First-principles data

revPBE run on Co in Fm-3m, +1.5% uniaxial strain along [111] finished: DOS near E_F (about ±0.2 eV) = 1.167 states/eV per atom, average electron speed at the Fermi level = 3.732 10⁵ m/s, degree of spin polarisation around E_F = -73.90 %, largest local magnetic moment (spin contribution) = 1.753 μB [expt.: Co (cubic close-packed (fcc), nanocrystalline, Fm-3m): ordered moment 1.8 μB (film, 21.6 nm, for Co, 300 K, SQUID magnetometry)]
HSE06@PBE run on GeO2Sn in P4/nmm, -3% biaxial strain in the (001) plane finished: calculated minimum vertical band gap = 2.624 eV
GGA-PBE run on Li2F in P-3m1, +1.6% uniaxial strain along [11-20], other dimensions held finished: E(ε) − E(0) = 0.704 meV/atom, uniaxial stress (tension positive) = 1.105 GPa
GGA-PBEsol run on TiNb3WC5 in R3m finished: E_f = -0.55 eV per atom